## PtNi7 (space group P-6m2), +1.5% uniaxial strain along [11-20], other dimensions held
HSE06 results
remark: doubtful: the cell isn't fully relaxed
magnetic moment: 0.85 μ_B/atom

## ZrAuCuIn (space group F-43m)
PET-OMat-S (machine-learned potential) results
average volume per atom: 18.4 Å³ per atom

## H4MnAs3NS6 (space group R3), +0.75% biaxial strain in the (0001) plane
HSE06 results
largest local spin magnetic moment μ_spin: 4.559 μB
strain energy: 0.395 meV per atom
avg. in-plane stress (+ = tension): 0.450 GPa

## ScSbSe3 (space group P21/m), +1.6% biaxial strain in the (001) plane, other dimensions held
DD-r2SCANH results
theoretical smallest valence-to-conduction band gap at the same k-point: 1.679 eV

## Ba2ZrO2Se2 (space group I4/mmm)
SevenNet-0 (machine-learned potential) results
average volume per atom: 23.2 Å³ per atom

## Mg4Zn4S7Se (space group P3m1)
r2SCAN results
electron effective mass m*: 0.22 m0

## La3Pd2O7 (space group I4/mmm)
r2SCAN-L results
electronic density of states near the Fermi level (within about 0.4 eV): 0.180 states/eV per atom

## TlCdCrCl6 (space group P312)
rSCAN results
magnetic moment: 0.33 μ_B/atom

## Li2HPS4 (space group P1), -3% uniaxial strain along [100], other dimensions held
HSE06 results
remark: doubtful: two programs disagree under PBEsol
theoretical band gap: 3.73 eV

## Cu3In2Ag (space group Amm2)
r2SCAN results
electronic density of states near the Fermi level (within about 0.2 eV): 0.233 states/eV per atom

## CoRu8 (space group I4/mmm)
SevenNet-0 (machine-learned potential) results
remark: without LO-TO splitting
highest optical phonon frequency at Γ: 207 cm⁻¹

## CdTe (space group P42/mnm), +1.12% shear strain between [001] and [110]
MVS results
electron effective mass m*: 0.18 m0
experiment: unstrained CdTe (F-43m): electron mass 0.11 m_e (density-of-states)

## MgV2O4 (space group Cmcm)
HSE06 results
remark: not the ground state
largest local spin magnetic moment μ_spin: 1.637 μB
experiment: MgV2O4 (tetragonally distorted spinel, I-4m2): ordered moment 0.47 μB (for V, neutron diffraction)

## MgZrPd2 (space group Fm-3m)
HSE03 results
electronic density of states near the Fermi level (within about 0.2 eV): 0.521 states/eV per atom
average electron speed at the Fermi level: 6.344 10⁵ m/s
modulus of rigidity (Hill average): 38.63 GPa
E_Hill: 105.3 GPa
C11: 165.6 GPa
C12: 109.2 GPa

## YLaAl4 (space group F-43m)
HSE06 results
remark: doubtful: it includes the strain energy of another functional's geometry
ΔE_f: -0.57 eV atom⁻¹

## Pb2Zn2SeTe3 (space group P-4m2)
HSE06 results
theoretical band gap: 0.59 eV

## LiSbO3 (space group R-3c)
r2SCAN+SOC results
average volume per atom: 10.4 Å³ per atom
experiment: LiSbO3 (Pnna): volume 10.78 Å³/atom (diffraction)

## PtMoSe4 (space group C2/m)
rVV10 results
theoretical band gap: 0.00 eV

## LiVPtZn (space group F-43m)
PBEsol results
lowest optical phonon frequency at Γ (imaginary shown as negative): 191.8 cm⁻¹

## Fe5Ge (space group P-3m1), spins ferromagnetic
mBEEF results
remark: doubtful
average volume per atom: 11.7 Å³ per atom

## Sc4SiTe3 (space group Pm-3m)
r2SCAN results
electronic density of states near the Fermi level (within about 0.2 eV): 0.469 states/eV per atom
modulus of rigidity (Hill average): 43.06 GPa
E_Hill: 107.8 GPa
C11: 172.7 GPa
C12: 22.32 GPa
C44: 29.12 GPa

## BaAg4Sn (space group F-43m)
PET-OMat-S (machine-learned potential) results
modulus of rigidity (Hill average): 15.07 GPa
E_Hill: 41.33 GPa
C11: 68.67 GPa
C12: 45.74 GPa
C44: 18.11 GPa
ν_H: 0.371

## Cd6STe5 (space group P3m1)
LDA results
theoretical smallest valence-to-conduction band gap at the same k-point: 0.236 eV

## SnSe2 (space group R-3m)
vdW-DF-cx results
average volume per atom: 27.4 Å³ per atom
experiment: SnSe2 (P-3m1): volume 25.74 Å³/atom (diffraction)

## ScPb2TaO6 (space group P4/mmm), at 8 GPa
vdW-DF-cx results
remark: doubtful
harmonic mean of the directional hole effective masses: 0.461 m0

## CSe2 (space group Pa-3), at 1.5 GPa
DD-r2SCANH results
theoretical band gap: 3.56 eV

## PuFe3B2 (space group P6/mmm)
PBEsol+SOC results
remark: doubtful
electronic density of states near the Fermi level (within about 0.2 eV): 1.546 states/eV per atom
largest local spin magnetic moment μ_spin: 0.014 μB

## Na2PdNiO4 (space group P2/m), spins parallel
PBEsol results
magnetic moment: 0.23 μ_B/atom

## C3H8ClNO4 (space group P21/c), at 4 GPa
PBEsol+D3(BJ) results
remark: doubtful
harmonic mean of the directional hole effective masses: 4.263 m0

## Pb2AlTaO6 (space group P4/mmm), P4/mmm order with 33% unlike pairs
LDA results
remark: doubtful: it includes the strain energy of another functional's geometry
energy per atom referenced to the Fm-3m atomic arrangement: 10.98 meV per atom

## CoAsO4 (space group C2/m)
RPA@r2SCAN results
ΔE_f: -1.25 eV atom⁻¹

## PbCu3O2Se2 (space group Fmm2)
SevenNet-l3i5 (machine-learned potential) results
ΔE_f: -0.37 eV atom⁻¹